Computed values

According to HSE06, silicon pyrophosphate (SiP₂O₇) [C2] has a computed minimum vertical gap between the valence and conduction bands of 8.17 eV.
According to r2SCAN+U+rVV10, MnBr2 [P-3m1] has a computed minimum vertical gap between the valence and conduction bands of 3.71 eV.
At the HSE06 level, CmSeI [Pmmn] shows a computed minimum vertical gap between the valence and conduction bands of 3.08 eV.
At the r2SCAN0 level, alpha-sodium aluminum fluoride shows a computed minimum vertical gap between the valence and conduction bands of 10.89 eV, a crystal density of 3.08 g/cm^3 and a decomposition energy (negative if stable) of -35 meV per atom. Experiment gives Na3AlF6 (P21/c) a density of 2.9 g/cm³ (monoclinic, 293 K).
According to r2SCAN, SrSc₂TiS₆ [C2/c] has a computed minimum vertical gap between the valence and conduction bands of 1.44 eV.
According to HSEsol, Fr₂ScInCl₆ [Fm3̄m] has a computed minimum vertical gap between the valence and conduction bands of 3.63 eV, a crystal density of 4.15 g/cm^3 and a decomposition energy (negative if stable) of 28 meV per atom.
At the HSE06 level, LaFeO3 [Cmcm] shows a computed minimum vertical gap between the valence and conduction bands of 3.47 eV.
According to HSE06, C₃H [R3̄m] has a computed minimum vertical gap between the valence and conduction bands of 4.76 eV.
At the HSE06 level, Cs12Pb12B12Se37 [P1] shows a computed minimum vertical gap between the valence and conduction bands of 2.72 eV and a computed E_gap with SO coupling of 2.38 eV.
According to HSE06, rutile-type zirconium dioxide has a computed minimum vertical gap between the valence and conduction bands of 5.24 eV. When ZrO2 (monoclinic, P21/c) is measured, the smallest direct gap is 5.3 eV (electron energy loss spectroscopy).
According to HSE06, Rb₃Mg₄Ga₄NOF₂₄ [Cm] has a computed minimum vertical gap between the valence and conduction bands of 4.09 eV and a computed E_gap with SO coupling of 4.09 eV.
According to HSE06, Sc₂IrO₅ [Cm] has a computed minimum vertical gap between the valence and conduction bands of 1.73 eV and a crystal density of 6.53 g/cm^3.
At the HSE06 level, VMoO5 [Pmn21] shows a computed minimum vertical gap between the valence and conduction bands of 1.75 eV. In experiments on VMoO5 (P4/n), the optical gap is 0.9 eV (direct allowed plot, lower of two edges, photoacoustic spectroscopy).
At the r2SCAN level, CuHgO₂ [I4₁/a] shows a computed minimum vertical gap between the valence and conduction bands of 0.81 eV.
According to HSE06, Zn₇Be₅Si₆O₂₄ [P1] has a computed minimum vertical gap between the valence and conduction bands of 5.74 eV, a crystal density of 3.86 g/cm^3 and a decomposition energy (negative if stable) of 19 meV per atom.
According to HSE06, CuSbTeSe [P3m1] has a computed minimum vertical gap between the valence and conduction bands of 1.16 eV.
At the r2SCAN+rVV10 level, Mg₃NTe₂ [R3̄m] shows a computed minimum vertical gap between the valence and conduction bands of 1.88 eV.
At the HSE06 level, NbVS₄ [Pmma] shows a computed minimum vertical gap between the valence and conduction bands of 0.95 eV.
At the r2SCAN+U level, NiTaO₄ [I4₁md] shows a computed minimum vertical gap between the valence and conduction bands of 0.94 eV.
According to HSE06, Mg₂In₃CrS₈ [R3̄m] has a computed minimum vertical gap between the valence and conduction bands of 2.60 eV.
At the r2SCAN+rVV10 level, Au5SbS4 [P-1] shows a computed minimum vertical gap between the valence and conduction bands of 0.98 eV.
According to HSE06+D3, C₂₀H₁₈O₂N₄ [C2/m] has a computed minimum vertical gap between the valence and conduction bands of 1.74 eV, a crystal density of 1.31 g/cm^3 and a decomposition energy (negative if stable) of 389 meV per atom.
According to r2SCAN+rVV10, As2Te6 [I213] (no spin) has a computed minimum vertical gap between the valence and conduction bands of 0.47 eV.
According to r2SCAN+U, Li₃Ni₅OF₁₁ [P1] has a computed minimum vertical gap between the valence and conduction bands of 3.42 eV.